DFT results

HISS+SOC run on Li₂ThSr₂S₅ in C2/m, No. 12 finished: calculated direct band gap = 3.089 eV, hole effective mass (harmonic mean over directions) = 0.647 m_0
HSEsol run on sodium zinc arsenate (NaZnAsO₄) in I4̄, No. 82, uniaxial strain ε = +2% along [100] finished: calculated direct band gap = 5.071 eV
TPSS run on ordered Ga₀.₄Al₀.₆Sb in R3m, No. 160 finished: calculated direct band gap = 0.660 eV
evGW0@r²SCAN run on AuCa₂P in R3m, No. 160 finished: calculated direct band gap = 1.209 eV
GFN1-xTB (tight binding) run on titanium(IV) oxide (TiO₂) in Pna2₁, No. 33 finished: calculated direct band gap = 3.167 eV; vs measured: TiO2 (anatase, I41/amd): smallest direct gap = 3.5 eV
PBE0+SOC run on ordered Cd₀.₄Zn₀.₆S₀.₈Se₀.₂ in I4̄m2, No. 119 finished: calculated direct band gap = 2.861 eV
DFT-LDA run on Mg6GeO8 in Fm-3m, -1.5% biaxial strain in the (001) plane finished: calculated direct band gap = 4.383 eV
HISS run on InGa2AlAs4 in R3m finished: calculated direct band gap = 1.409 eV
GW (G0W0 from HSE06) run on Be3ZnSe3Te in Pm finished: calculated direct band gap = 3.375 eV
rMGGAC run on AlBAs₂ in R3m, No. 160, uniaxial strain ε = -3% along [11̄00] finished: calculated direct band gap = 1.377 eV
B1WC run on AuGeP in R3m, No. 160 finished: calculated direct band gap = 2.023 eV
DD-RSH-CAM run on Cs2SeI4 in I4/mmm, -1.2% biaxial strain in the (001) plane finished: calculated direct band gap = 3.577 eV
r²SCAN+D3(BJ)-ATM run on AgCuZnSiSe4 in I-4 finished: calculated direct band gap = 0.764 eV
HSE06 hybrid DFT run on GaAcSrO₄ in I4mm, No. 107, keeping the SrAcAlO₄ lattice finished: calculated direct band gap = 5.029 eV
M06-SX run on Zn₂SCl₂ in P3̄m1, No. 164 finished: calculated direct band gap = 3.604 eV
mBEEF run on PtSnZrS₆ in P3m1, No. 156, shear strain of +0.75% between the [112̄0] and [11̄00] directions finished: calculated direct band gap = 1.572 eV
HSE06 hybrid DFT run on AgNa₂AsO₄ in I4̄, No. 82 finished: calculated direct band gap = 3.233 eV, hole effective mass (harmonic mean over directions) = 2.313 m_0
B3PW91 run on CdInAsS in R3m, -0.75% uniaxial strain along [0001] finished: calculated direct band gap = 1.107 eV
HSE06 hybrid DFT run on AgAlS2 in R-3m, +2% biaxial strain in the (0001) plane finished: calculated direct band gap = 3.456 eV; vs measured: AgAlS2 (I-42d): band gap = 3.19 eV (the energy of the direct band-edge exciton, at 300 K, by thermoreflectance spectroscopy, on a single crystal)
SCAN run on ScKS₂ in R3̄m, No. 166 finished: calculated direct band gap = 2.895 eV
HSE06 hybrid DFT run on ordered AlP₀.₅Sb₀.₅ in R3m, No. 160, at p = 4 GPa finished: calculated direct band gap = 1.292 eV
HSE06 hybrid DFT run on YLuAl2O6 in R-3 finished: calculated direct band gap = 6.283 eV
B1WC run on ordered CdS₀.₂₅Se₀.₅Te₀.₂₅ in P4̄m2, No. 115, at p = 6 GPa finished: calculated direct band gap = 1.486 eV
GGA-PBEsol run on AlYO₂S in P4mm, No. 99 finished: calculated direct band gap = 3.413 eV